Calculations on trigonal Hf2TaS4Se2 (#164) with r²SCAN+D3(BJ) yield a lattice constant a of 3.581 Å and a lattice constant c of 18.01 Å.
With HSEsol, we obtain for the (0 0 1) triclinic AgCu3In surface (#2) (film 12.1 angstroms in thickness) a calculated band gap of 0.00 eV.
With SCAN+rVV10, we obtain for neutral Ga_In (site 3 of 3) in monoclinic ordered In0.375Ga0.25Al0.375As (#8) (48-atom cell, chemical potentials of the pure elements) (remark: doubtful: it includes the strain energy of another functional's geometry) a defect formation energy of -0.21 eV.
Calculations on the (0 1 0) monoclinic Sr2N2Cl surface (#15) (film 6.1 angstroms in thickness) with r2SCAN yield a work function of 1.53 eV.
Calculations on the (1 0 0) face of cherepanovite (rhodium monoarsenide) (film 11.2 angstroms in thickness) with SevenNet-l3i5 (machine-learned potential) yield a surface energy of 0.99 J/m2.
Calculations on monoclinic Ag2GaBS4 (#5) with r2SCAN yield a volume of 18.7 Å³/atom.
With r2SCAN, we obtain for F substituting for O in AuO (I41/a) (1 in 16) a lattice constant a of 6.833 Å, a lattice constant c of 9.999 Å, a mean distance from the doped site to its 3 nearest neighbours of 2.231 Å and a change in volume per atom of 2.163 %.
Calculations on the (100) surface of Bi2Te2Se (P21/m) (12.3 Å film) with LDA yield an electron affinity of 4.89 eV.
As measured, MgO (phase not stated) has a band gap of 7.8 eV (bulk value, approximate). With HSE06, we obtain for monoclinic magnesium oxide (#8) a calculated band gap of 5.20 eV.
Calculations on a (101) film of Mg3Zr4 (about 9 Å thick ({771} on the underlying cubic axes), with Li for the outermost Mg) with PBEsol yield a density of states within about 0.2 eV of the Fermi level of 1.087 states/eV per atom.
With HSE06, we obtain for Cu_Pd (next to 6 Ag and 6 Pd) in trigonal PtPd2Ag3 (#164) (25% Cu doping) (remark: doubtful) a density of states within about 0.4 eV of the Fermi level of 0.311 states/eV per atom.
With PBEsol, we obtain for Sb_As (next to 4 Ga) in orthorhombic ordered In0.375Ga0.625As (#42) (1/16 substitution) a calculated gap between filled and empty levels of 0.000 eV.
Calculations on the (11-20) hexagonal NbCu2 surface (#191) (film 10.6 angstroms in thickness) with HISS (remark: doubtful: it includes the strain energy of another functional's geometry) yield a surface energy of 2.37 J/m2.
With HSE06, we obtain for neutral V_Pd (site 4 of 4) in tetragonal Pd9In2Sb (#123) (24-atom cell, chemical potentials of the pure elements) (remark: doubtful: it includes the strain energy of another functional's geometry) a defect formation energy of 1.16 eV.
Experimentally, bulk GeO2 (rutile, P42/mnm) has a band gap of 4.6 eV (single crystal, spectroscopic ellipsometry). With r2SCAN, we obtain for the (0 0 1) monoclinic germanium dioxide surface (#12) (film 19.6 angstroms in thickness) (remark: doubtful: the cell isn't fully relaxed) a calculated band gap of 3.20 eV.
Calculations on the (1 0 0) tetragonal ordered Rb0.5Li0.5Cl surface (#129) (film 4.7 angstroms in thickness) with HSE12s (remark: doubtful: it includes the strain energy of another functional's geometry) yield a surface energy of 0.18 J/m2.
With rev-vdW-DF2, we obtain for triclinic Ge6TeSe2S3 (#1) a hole mass (harmonic mean over directions) of 0.199 m_e and an energy of mixing from Ge6TeSe5 and Ge6TeS5 in the Cm structure of 3.531 meV/atom.
Calculations on Mg4Zn3O7 (R3m) with LDA (remark: doubtful: it includes the strain energy of another functional's geometry) yield an energy of formation of -2.65 eV/atom.
Calculations on Co_Cu in tetragonal BaCu2O2 (#141) (1/12 substitution) with PBEsol (remark: doubtful: it relaxed to a cell whose proportions differ from the given one's by over 8%) yield a net spin moment of the cell of 2 μB and a largest spin moment on one atom of 1.672 μB.
Calculations on the (1 1 0) monoclinic W5Mo surface (#12) (film 6.0 angstroms in thickness) with r²SCAN+SOC yield a density of states within about 0.2 eV of the Fermi level of 0.883 states/eV per atom.
Calculations on the (100) surface of BaSrAu4 (Immm) (7.1 Å film) with HSE06 yield a work function of 3.16 eV.
With r2SCAN, we obtain for neutral H_i in monoclinic Cd4HgZnTe6 (#8) (36-atom cell, chemical potentials of the pure elements) (remark: doubtful) a defect formation energy of 1.61 eV.
With SCAN+rVV10, we obtain for neutral V_O (site 12 of 12) in triclinic molybdenum trioxide (#1) (32-atom host supercell, Mo-rich regime) (remark: doubtful: it includes the strain energy of another functional's geometry) a defect formation energy of 0.23 eV.
Calculations on monoclinic ZnSnPSb (#9) with PBEsol yield a bulk modulus of 58 GPa.